Q: What does HSE06 hybrid DFT give for trigonal ordered Mg0.375Zn0.625S0.625Te0.375 (space group P3m1)?
A: The calculated maximum gap around the Fermi energy is 1.345 eV and the calculated electronic gap between occupied and empty levels is 1.345 eV.

Task: estimate the GW (G0W0 from r2SCAN) result for a cadmium-for-magnesium substitution (CdMg) in tetragonal Li2Mg2BiAs (space group P-4m2) (1 in 8).
Answer: calculated maximum gap around the Fermi energy 1.213 eV and calculated electronic gap between occupied and empty levels 1.213 eV

When TiO2 (Pbcn) is measured, the band gap is 3.18 eV (powder, nanostructure, valence-loss EELS and UV-VIS diffuse reflectance).
Task: estimate the DFT-LDA result for Ba substituting for Ti in TiO2-II (space group Pbcn) (1 in 16).
Answer: calculated maximum gap around the Fermi energy 1.910 eV and calculated electronic gap between occupied and empty levels 1.910 eV

Q: What does HISS give for Na substituting for K in KAcCl4 (space group P4/mmm) (25% Na)?
A: The calculated maximum gap around the Fermi energy is 6.409 eV and the calculated electronic gap between occupied and empty levels is 6.409 eV.